HSEsol+SOC run on Rh2CuAl [Fm-3m] finished: cell volume per atom = 12.6 Å^3/atom
hybrid DFT (HSE06) run on Cr-Cu compound CrCu3 [Pm-3m] (remark: not the ground state) finished: cell volume per atom = 13.2 Å^3/atom
AM05 run on hafnium chromium carbide (HfCrC) [P3m1] finished: cell volume per atom = 12.5 Å^3/atom
DFT (LDA) run on Ni-Zn-Ga compound NiZnGa [Pmmm] finished: cell volume per atom = 14.2 Å^3/atom
DFT-PBEsol run on Ni2AuSn2 [P3m1] finished: cell volume per atom = 16.7 Å^3/atom
DFT (LDA) run on Y-Pd-Ga compound Y2PdGa [Amm2] finished: cell volume per atom = 21.6 Å^3/atom
DFT (r2SCAN) run on CaBePH [P3m1] finished: cell volume per atom = 13.6 Å^3/atom
MACE-MPA-0 (machine-learned potential) run on In4AuSbAs4 [Imm2] finished: cell volume per atom = 29.9 Å^3/atom
r2SCAN+D4 run on Rb2AsOF5 [I4mm] finished: cell volume per atom = 17.1 Å^3/atom
PET-MAD-S 1.6 (machine-learned potential) run on HfGeO4 [I41/a] finished: cell volume per atom = 10.3 Å^3/atom [lab value: volume = 10.34 Å³/atom (diffraction)]
mBEEF run on W3VSi2C6 [P3m1] finished: cell volume per atom = 11.6 Å^3/atom
DFT (LDA) run on In-Al-Bi compound In3Al2Bi2 [C2/m] finished: cell volume per atom = 25.1 Å^3/atom